DFT results

cubic germanium monoselenide
functional: GGA-PBEsol
V/N: 21.5 Å3/atom
experimental value: GeSe (Pnma): volume 22.57 Å³/atom (diffraction)

barium zinc oxysulfide [P3m1]
functional: HISS+SOC
V/N: 21.3 Å3/atom
experimental value: BaZnOS (Cmcm): volume 19.47 Å³/atom (240 K, diffraction)

ruthenium aluminide [P2/m]
functional: HSE
V/N: 13.1 Å3/atom
experimental value: RuAl (Pm-3m): volume 13.39 Å³/atom (diffraction)

YCoGa2 [Cmcm]
functional: MACE-MPA-0 (machine-learned potential)
V/N: 17.2 Å3/atom

CuNbRu2 [Fm-3m]
functional: r2SCAN-L
V/N: 14.4 Å3/atom

Ca3S4Sb2Te2 [R-3m], -0.75% (0001) biaxial strain
functional: HSE06+D3(BJ)
V/N: 24.6 Å3/atom

Mo2NiRu [P4/mmm]
functional: GGA-PBEsol
V/N: 13.5 Å3/atom

P2ScY2Zr [Immm]
functional: BEEF-vdW
V/N: 20.8 Å3/atom

Co2ScSn [Fm-3m]
functional: PET-OMat-S (machine-learned potential)
V/N: 15.0 Å3/atom
experimental value: volume 14.81 Å³/atom (diffraction)

ordered Mg0.5Cd0.5Se [P-4m2]
functional: GGA-PBEsol
V/N: 27.2 Å3/atom

CaF6Ni [R-3], under uniaxial strain of +1.5% in the [1-100] direction
functional: HSE
V/N: 13.8 Å3/atom

1T-titanium diselenide
functional: LDA
V/N: 19.9 Å3/atom
experimental value: volume 21.80 Å³/atom (diffraction)

RbCaCO3F [P-6m2]
functional: r²SCAN
V/N: 15.0 Å3/atom
experimental value: RbCaCO3F (P-62m): volume 15.51 Å³/atom (293 K, diffraction)

chalcopyrite CuGaTe2 [I-42d], -3% uniaxial strain along [110]
functional: r2SCAN+SOC
V/N: 27.0 Å3/atom

Ag4CuIr [I422]
functional: LDA
V/N: 15.9 Å3/atom

CaMgS2 [Cmcm]
functional: r²SCAN
V/N: 22.3 Å3/atom

Hf2ZrS2Se4 [C2/m]
functional: rVV10
V/N: 24.9 Å3/atom

dimanganese nitride [P63/mmc]
functional: HSE12s
V/N: 8.7 Å3/atom

CoCuGa2 [I-4m2]
functional: r²SCAN
V/N: 12.3 Å3/atom

Ag2MgS4Sn [P-42m]
functional: rVV10
V/N: 24.5 Å3/atom

BaGeHIn [P3m1]
functional: GGA-PBEsol
V/N: 22.9 Å3/atom

ordered Ge0.125Si0.875 [Amm2]
functional: PET-OMAD-S (machine-learned potential)
V/N: 20.3 Å3/atom

Cd3Pt [P4/mmm]
functional: LDA
V/N: 17.9 Å3/atom

IrSn2 [P42/mnm]
functional: PET-OMat-S (machine-learned potential)
V/N: 25.4 Å3/atom
experimental value: IrSn2 (Fm-3m): volume 21.22 Å³/atom (diffraction)

AlAs4GaInV [Pm], under uniaxial strain of +1.6% in the [100] direction
functional: r2SCAN+D3(BJ)
V/N: 24.2 Å3/atom

Cu2S2SnTe2Zn [Fmm2]
functional: N12
V/N: 23.6 Å3/atom

C2N3Nb6O [Cm], +2.4% (001) biaxial strain
functional: GGA-PBEsol
V/N: 11.8 Å3/atom

CaFe2Ge4Ir2Sr [C222]
functional: r²SCAN
V/N: 18.2 Å3/atom

Pd3Sr2 [Immm]
functional: BEEF-vdW
V/N: 24.6 Å3/atom

AlGa2InSb4 [R3m]
functional: r²SCAN
V/N: 30.6 Å3/atom

Fe3GaSi2 [P6/mmm], -1.6% (0001) biaxial strain
functional: PET-OMat-S (machine-learned potential)
V/N: 13.2 Å3/atom

GeSc3Se2 [Immm], under uniaxial strain of +1.5% in the [100] direction
functional: HSE
V/N: 20.7 Å3/atom